crystal & symmetry & system & functional & remark & result & observed \\
\hline
Pt & - & neutral Pt vacancy, 27-atom cell & AM05 & - & density of states within about 0.4 eV of the Fermi level 1.485 states/eV per atom & - \\
Ni3Zn2Al & P4/mmm, #123 & (101) facet, 8.0 Å film & PBE & - & density of states within about 0.2 eV of the Fermi level 0.524 states/eV per atom & - \\
Be4CuCd & F-43m, #216 & neutral antisite Cu on the Be sublattice, 24-atom cell, from the pure elements & PBE & doubtful & formation energy -0.51 eV & - \\
bcc Fe & Im-3m, #229 & (110) facet, 5.9 Å film & LDA & - & net magnetic moment 2.52 μB per atom & - \\
NaHS & P21/m & - & LDA & - & calculated smallest direct gap 3.175 eV & - \\
MgCdZnO3 & P3m1 & neutral Cd vacancy, 24-atom cell, from the pure elements & MACE-MPA-0 (machine-learned potential) & - & formation energy 2.67 eV & - \\
TiSnS2Se2 & Cm & sheet, 1 layer & PBE & - & density of states at the Fermi level 0.189 states/eV per atom & - \\
SrMg2N2 & P-3m1 & (11-20) surface, 7.3 Å film & r2SCAN & doubtful: it includes the strain energy of another functional's geometry & surface energy 1.45 J/m² & - \\
CuAu-I ordered InGaAs2 & P-4m2 & - & PBE & - & lattice constant a 4.216 Å; lattice constant c 5.993 Å & - \\
Pt2GeSi & Pmn21 & (100) surface, 7.3 Å film & PBEsol & doubtful & density of states within about 0.2 eV of the Fermi level 0.407 states/eV per atom & - \\
MoSeS & C2/m, #12 & sheet, 2 layers & HSE06@PBE & - & electron affinity 3.73 eV & - \\
Ga2AlInO6 & R3, #146 & - & HSE06@PBE & - & calculated band gap 4.36 eV & - \\
GaAlO3 & R3c, #161 & Ti substituting for Ga, 1 in 8 & PBE & - & lattice constant a 4.950 Å; lattice constant c 13.36 Å; mean distance from the doped site to its 6 nearest neighbours 2.051 Å; change in volume per atom 0.699 % & - \\
anhydrite (CaSO4) & - & (100) facet, 10.5 Å film & r2SCAN & - & electron affinity 1.33 eV & - \\
B1 TiC & - & B substituting for C, 1 in 27 & PBE & - & density of states within about 0.4 eV of the Fermi level 0.170 states/eV per atom & - \\
Ga2AlSb3 & Imm2, #44 & (010) facet, 19.5 Å film & PBEsol & - & surface energy 0.55 J/m² & - \\
BaNiS2 & P4/nmm, #129 & - & PET-OMat-S (machine-learned potential) & - & volume 22.0 Å³ per atom & volume = 21.82 Å³/atom (diffraction) \\
Nb2CSn MAX phase & - & - & LAK & - & density of states within about 0.4 eV of the Fermi level 0.450 states/eV per atom & - \\
Mg2Ag & I4/mmm, #139 & (001) facet, 5.0 Å film & PBEsol & - & surface energy 0.79 J/m² & - \\
CaH2 & Fm-3m, #225 & (110) facet, 17.1 Å film & LDA & - & ionization potential 2.82 eV & - \\
WMo2Si6 & C222, #21 & neutral Mo vacancy, 36-atom cell, from the pure elements & PBEsol & - & formation energy 3.06 eV & - \\
InN & - & (10-10) facet, 12.3 Å film & PBE & doubtful: it includes the strain energy of another functional's geometry & surface energy 1.25 J/m² & - \\
ordered GaSe0.5S0.5 & P3m1, #156 & sheet, 3 layers & PBE+D3 & - & hole mass (harmonic mean over directions) 5.046 m_e & - \\
HfSSe & C2/m & - & r²SCAN+D3(BJ) & - & mean spacing of the layers 6.064 Å & - \\